* Cs3 Cu1 Ge2 Pb2 [Pmmn, #59]: r²SCAN+rVV10 heat of formation -0.24 eV/atom
* tetragonal MnFeAs: DFT (r2SCAN) heat of formation -0.29 eV/atom
* α-PbO2-type GeO2: DFT (r2SCAN) mass density 6.35 g/cc, energy above the convex hull of competing phases 36 meV atom⁻¹, cohesive energy per atom 4.97 eV/atom; vs measured: GeO2 (phase not stated): density = 4.25 g/cm³; GeO2 (rutile, P42/mnm): cohesive energy = 340.9 kcal/mol
* As1 Mn1 [Fm-3m, #225]: DFT (r2SCAN) magnetization M 1.99 μB per atom; vs measured: As1 Mn1 (NiAs type, P63/mmc): saturation moment per atom = 1.7 μB (0 K)
* Cl1 N1 Zn2 [Pna21, #33]: DFT-PBE magnetization M 0.00 μB per atom
* Ca1 Cd1 Si1 [Pnma, #62]: r²SCAN+rVV10 magnetization M 0.00 μB per atom
* Bi3 Hf3 Ir2 Rh1 [P3m1, #156]: r²SCAN+rVV10 mass density 14.05 g/cc, energy above the convex hull of competing phases -40 meV atom⁻¹, cohesive energy per atom 6.12 eV/atom
* CrBO3 [R-3c]: r²SCAN+U current spin polarization along the optimal direction 0.0 %, largest altermagnetic band splitting 0.00 eV, mean altermagnetic spin-splitting energy ⟨ΔE⟩ 0.000 eV, energy of the lowest non-altermagnetic order relative to the lowest altermagnetic order -2.9 meV per magnetic atom
* Hf2 O10 Sn3 [C2/m, #12]: DFT (r2SCAN) heat of formation -2.51 eV/atom
* Sr2CuF6 [Cmce]: r²SCAN+rVV10 calculated direct band gap 2.63 eV
* Br3 Rb1 Ti1 [P63/mmc, #194]: r²SCAN+rVV10 mean atomic volume 29.9 Å³ per atom
* Cs2MoO4 [Fd-3m]: DFT (r2SCAN) heat of formation -2.20 eV/atom; vs measured: Cs2MoO4 (rhombic, Pnma): formation enthalpy = -1514.6 kJ/mol (298 K)
* Ce1 Nb1 O4 [I41/a, #88]: DFT-PBE calculated band gap 0.10 eV; vs measured: Ce1 Nb1 O4 (monoclinic fergusonite, C2/c): band gap = 3.25 eV (powder, 300 K, diffuse reflectance)
* As1 Ba1 H1 Mn1 [P4/nmm, #129], transition: Néel: PBE linear response, Monte Carlo Néel temperature from linear-response theory 383 K
* Cl3 Cu1 Rb1 [Pnma, #62]: a test of r²SCAN's magnetic order (no splitting calculated) average altermagnetic spin splitting (HSE06) 0.000 eV
* Cr4 Na3 O8 [C2/m, #12]: DFT (r2SCAN) mean atomic volume 10.7 Å³ per atom